DFT results

BaSrS6 in Pc, 2 + 2 superlattice by LDA (remark: doubtful: the cells may differ in a second way, such as a distortion that only some of them made, so their differences needn't come from the stated change) -> calculated VBM–CBM gap 1.07 eV
PdTeSe in P3m1, (3,3) superlattice by rVV10 -> B0 60 GPa
L12 PtNi₃ by LDA -> DOS near EF (about ±0.4 eV) 1.589 states/eV per atom, spin polarization around the Fermi energy -39.17 %, max. atomic spin moment ms 0.605 Bohr magnetons, MAE (positive for easy axis) 0.000 meV per atom, MAE density (easy axis if positive) 0.000 MJ/m³, orbital magnetic moment μL of the most magnetic species 0.018 Bohr magnetons
Gd₂NiZn₃ in Pmm2 by v2-sregTM -> calculated VBM–CBM gap 0.00 eV
MgSc₂O in R-3m by PBEsol -> DOS near EF (about ±0.4 eV) 0.605 states/eV per atom, modulus of rigidity (Hill average) 42.08 GPa, Young's modulus (Voigt–Reuss–Hill average) 107.5 GPa, elastic tensor component C11 179.9 GPa, elastic tensor component C12 33.55 GPa, elastic tensor component C13 37.63 GPa
Sb2SSe2, sheet, two layers, turned 180°, Se over Se by HSE03 -> calculated VBM–CBM gap 0.73 eV
Cu3Au-type MnNi₃ by PBEsol -> volume per atom 10.8 Å3/atom [expt.: volume = 11.60 Å³/atom (diffraction)]
RuSi₂ in P4/mmm by LDA -> reflectivity R(λ = 589 nm) 37.40 %, refractive index at 589 nm 3.617, k at 589 nm 1.339, refractive index at 193 nm 2.292, k at 193 nm 2.876